Computed values

alpha-Fe (-0.8% uniaxial strain along [111]) was studied in PET-OMat-S (machine-learned potential), where its average volume per atom equals 11 Å³/atom. When unstrained Fe (Im-3m) is measured, the volume is 11.64 Å³/atom (10 K, diffraction).